SevenNet-l3i5 (machine-learned potential) run on TiMgO3 (P4mm) finished: volume = 13 Å³ per atom [experiment: TiMgO3 (R-3): volume = 10.26 Å³/atom (diffraction)]
WC run on SnGe3Se4 (C2/m), under biaxial strain of +1% in the (001) plane, other dimensions fixed finished: energy relative to the unstrained cell = 2.239 meV/atom, mean in-plane stress, positive in tension = 1.506 GPa
LDA run on TiHfCuSb3 (Pmm2) finished: density of states within about 0.2 eV of the Fermi level = 0.631 states/eV per atom
SevenNet-0 (machine-learned potential) run on Hg3P2 (Pn-3m) finished: shear modulus (Hill average) = 2.47 GPa, Young's modulus (Hill average) = 7.31 GPa, elastic constant C11 = 60.79 GPa, elastic constant C12 = 45.29 GPa, elastic constant C44 = 0.86 GPa, Poisson's ratio (Hill average) = 0.476
LDA run on AgHf2 (I4/mmm) finished: volume = 19 Å³ per atom
r²SCAN run on Ag2Ni2F7 (C2/m) finished: net magnetic moment = 0.2 μB per atom
PBE+U run on CuZnSn2O6 (R3) finished: density of states within about 0.2 eV of the Fermi level = 0.426 states/eV per atom, spin polarisation near the Fermi level = -99.69 %, largest spin moment on one atom = 0.588 μB
PET-MAD-S 1.6 (machine-learned potential) run on In2NP (Pmc2_1) finished: elastic Debye temperature = 323.7 K
CHGNet 0.3.0+D3(BJ) (machine-learned potential) run on AlInN2 (R-3m), under biaxial strain of +1% in the (0001) plane, other dimensions fixed finished: energy relative to the unstrained cell = 3.034 meV/atom, mean in-plane stress, positive in tension = 4.692 GPa
r²SCAN run on Sn2GeSi5 (Cmm2) finished: theoretical smallest direct gap = 0.395 eV
PBE run on Sr2RbAsI2 (P-6m2) (remark: doubtful: it includes the strain energy of another functional's geometry) finished: formation energy = -1.4 eV per atom
PBE+U run on VNbO4 (Pmn2_1) finished: net magnetic moment = 0.3 μB per atom